GFN1-xTB (tight binding) gives trigonal Sn3Si5Ge4 in P31m an average volume per atom of 25.2 Å³/atom.

non-SCC DFTB (tight binding) gives the (110) surface plane of stishovite (SiO2) in P4_2/mnm (12.0 Å film) a surface formation energy of 0.66 J/m². When SiO2 (amorphous) is measured, the mean surface energy is 0.27 J/m² (surface enthalpy).

DFT (PBEsol) predicts that β-InGaO3 has a shortest interatomic contact of 1.830 Å.

DFT (LDA) predicts that monoclinic SnPbGe2Se4 in Pm has an average volume per atom of 24.2 Å³/atom.

DFT (PBEsol) gives orthorhombic WMoN in Imma an average volume per atom of 12.0 Å³/atom.

DFT (PBE) gives Zr4CuHg in P4/mmm a lattice constant a of 3.205 Å, a c-axis lattice parameter of 12.25 Å, a theoretical density of 8.306 g/cm^3, an average nearest-neighbor distance of 3.001 Å and a shortest interatomic contact of 2.854 Å.

PBE+D2 predicts that a film, in (0001) orientation, of Mn3Sn (about 8 Å thick) has a density of electronic states g(E) within roughly 0.2 eV on either side of the Fermi level of 1.075 states/eV per atom, an electron spin polarization in an energy window around EF of -4.54 % and a largest on-site spin moment of 2.656 μ_B.

DFT (PBE) predicts that a neutral vacant N site (Vac_N) (next to 3 Ga and 3 Sc) in trigonal Sc2GaN3 in P-3m1 (24-atom cell) has a calculated largest energy gap near the Fermi level of 0.208 eV and a calculated HOMO-LUMO gap of 0.000 eV.

DFT (PBE) predicts that a neutral Hf-on-Zr antisite (Hf_Zr) in tetragonal Hf3ZrO8 in I-42m (48-atom cell, from the pure elements) has an E_form of -0.07 eV.

PET-OMAD-S (machine-learned potential) predicts that trigonal Al4PBi2Sb in P3m1 has an average volume per atom of 28.0 Å³/atom.

optB86b-vdW predicts that trigonal PtHgIn in P3m1 has a density of electronic states g(E) within roughly 0.4 eV on either side of the Fermi level of 0.376 states/eV per atom.

DFT (r2SCAN) predicts that orthorhombic OsSe2(010) in Pnnm (14.9 Å film) (remark: doubtful: the gap is so narrow that the bands may be crossed or inverted) has a calculated Eg (direct) of 0.385 eV.

DFT (PBEsol) gives a film, in (001) orientation, of ThSb (about 13 Å thick) a lattice constant a of 4.451 Å, an average nearest-neighbor distance of 3.120 Å and a thickness between the outermost atoms of 9.968 Å.

DFT (PBE) predicts that monoclinic Na2ZnSiO4 in Pc has a calculated band gap of 3.19 eV.

optB88-vdW predicts that B2 CuZn(110) (8.2 Å film) has a density of electronic states g(E) within roughly 0.2 eV on either side of the Fermi level of 0.284 states/eV per atom.

PBE0@PBE gives a two-dimensional crystal of monoclinic WMoTe4 in Cm (1 layer) a calculated band gap of 2.28 eV.

DFT (PBE) predicts that B1 CdS(110) (17.2 Å film) (remark: doubtful: it includes the strain energy of another functional's geometry) has a surface formation energy of 0.56 J/m².

TPSS gives orthorhombic LaThZn in Ima2 (remark: doubtful: it includes the strain energy of another functional's geometry) an enthalpy of mixing ΔH_mix from the I4/mcm end members Th2Zn and La2Zn of 42.43 meV per atom.

DFT (PBE) predicts that trigonal GaAlSb2 in P3m1 (remark: doubtful: the gap is so narrow that the bands may be crossed or inverted) has a calculated Eg (direct) of 0.065 eV.

DFT (PBE) gives 3C-SiC an average volume per atom of 10.5 Å³/atom. In the lab, it shows a volume of 10.35 Å³/atom (diffraction).

PBE+D3 predicts that rhombohedral InGaZnO4(11-20) in R3m (8.4 Å film) (remark: doubtful: it includes the strain energy of another functional's geometry) has a surface formation energy of 1.35 J/m².

RPBE gives a two-dimensional crystal of ReMoO6 (remark: doubtful) a density of electronic states g(E) within roughly 0.4 eV on either side of the Fermi level of 0.215 states/eV per atom.

PBE+SOC gives a two-dimensional crystal of rhombohedral Al2TeSe in R3m (2 layers) (remark: doubtful) an ionization potential of 4.77 eV.

DFT (PBE) gives a N atom occupying a P lattice site (N_P) in monoclinic In3Ga3P2As4 in P2 (1 in 4) a calculated HOMO-LUMO gap of 0.030 eV.